First-principles data

PBEsol predicts that B2 AlRu has a V/N of 13.2 Å^3/atom. As measured, it has a volume of 13.39 Å³/atom (diffraction).

PBE predicts that gamma-Ge3N4 [Fd-3m] (remark: doubtful) has a direction-averaged hole mass mh (harmonic mean) of 0.761 m_e.